{"formula": "monoclinic gallia (100) surface", "case": "film 6.0 angstroms in thickness", "xc": "optB86b-vdW", "ionization potential [eV]": 7.23}
{"formula": "Hf2ZrSe6", "sg": "C2/m", "case": "sheet, 2 layers", "xc": "vdW-DF-cx", "ionization potential [eV]": 5.56}
{"formula": "delafossite CuInO2", "sg": "R-3m", "case": "(11-20) surface, 5.0 Å film", "xc": "r2SCAN", "ionization potential [eV]": 4.60}
{"formula": "Ge₃Si (11-20) surface", "sg": "P3m1", "case": "H-terminated 5.9 Å slab", "xc": "PBEsol", "ionization potential [eV]": 5.00}
{"formula": "zinc silicon diphosphide (11-20) surface", "sg": "R3m", "case": "film 7.6 angstroms in thickness", "xc": "PBEsol", "ionization potential [eV]": 5.33}
{"formula": "gallium mononitride", "case": "free-standing 2D crystal", "xc": "PBE", "ionization potential [eV]": 5.29}
{"formula": "InGaP₂ (11-20) surface", "sg": "P3m1", "case": "film 4.0 angstroms in thickness", "xc": "HSE06@PBE", "ionization potential [eV]": 6.14}
{"formula": "PbBrI", "sg": "R3m", "case": "free-standing 2D crystal, layer count 2", "xc": "rev-vdW-DF2", "remark": "doubtful", "ionization potential [eV]": 6.55}
{"formula": "Ti3O5", "sg": "Cmcm", "case": "(001) surface, 5.0 Å film", "xc": "r2SCAN", "ionization potential [eV]": 4.88}
{"formula": "Al₂CS (11-20) surface", "sg": "R3m", "case": "film 6.9 angstroms in thickness", "xc": "PBEsol", "ionization potential [eV]": 4.90}
{"formula": "Y2ScInN4", "sg": "I-4m2", "case": "(100) surface, 12.0 Å film", "xc": "PBE", "ionization potential [eV]": 3.67}
{"formula": "half-Heusler titanium nickel stannide (110) surface", "case": "film 4.1 angstroms in thickness", "xc": "PBE", "ionization potential [eV]": 4.15}
{"formula": "Si₂CGe (11-20) surface", "sg": "R3m", "case": "film 3.4 angstroms in thickness", "xc": "PBEsol", "ionization potential [eV]": 4.87}
{"formula": "CuPt-ordered Ga₂PAs (11-20) surface", "sg": "R3m", "case": "film 4.0 angstroms in thickness", "xc": "r2SCAN", "ionization potential [eV]": 5.70}
{"formula": "LaB₅C (110) surface", "sg": "P4mm", "case": "film 5.9 angstroms in thickness", "xc": "r2SCAN+SOC", "ionization potential [eV]": 4.84}
{"formula": "MgZnO2", "sg": "P3m1", "case": "(11-20) surface, 9.9 Å film", "xc": "LDA", "ionization potential [eV]": 5.97}
{"formula": "In₄Ga₂SeS₅", "case": "free-standing 2D crystal", "xc": "PBEsol", "remark": "doubtful", "ionization potential [eV]": 6.11}
{"formula": "barium monotelluride", "case": "thin (110)-oriented layer, ~10 Å thick, outermost Ba replaced by Pb", "xc": "HSE06@PBE", "ionization potential [eV]": 5.61}
{"formula": "β-indium(II) selenide", "case": "free-standing 2D crystal, 1L", "xc": "r2SCAN+D3(BJ)-ATM+SOC", "ionization potential [eV]": 6.20}
{"formula": "HfSn₂S₆", "sg": "R-3", "case": "free-standing 2D crystal, layer count 2", "xc": "HSE06@PBE", "ionization potential [eV]": 7.44}
{"formula": "CdZnSe₂ (11-20) surface", "sg": "P3m1", "case": "film 6.2 angstroms in thickness", "xc": "HSE06@PBE", "ionization potential [eV]": 6.47}
{"formula": "aluminium nitride", "case": "thin (11-20)-oriented layer, ≈11-Å-thick layer", "xc": "PBE", "ionization potential [eV]": 5.77}
{"formula": "Al5P2As3", "sg": "Cm", "case": "(010) surface, 4.0 Å film", "xc": "PBE", "ionization potential [eV]": 5.74}
{"formula": "antimony(III) selenide", "sg": "Pnma", "case": "free-standing 2D crystal, layer count 2", "xc": "r2SCAN+D3(BJ)", "ionization potential [eV]": 5.12, "measured": "Sb2Se3 (orthorhombic, Pbnm setting, Pnma): ionisation energy = 5.13 eV ((100) face, XPS valence band edge and secondary electron cut-off)"}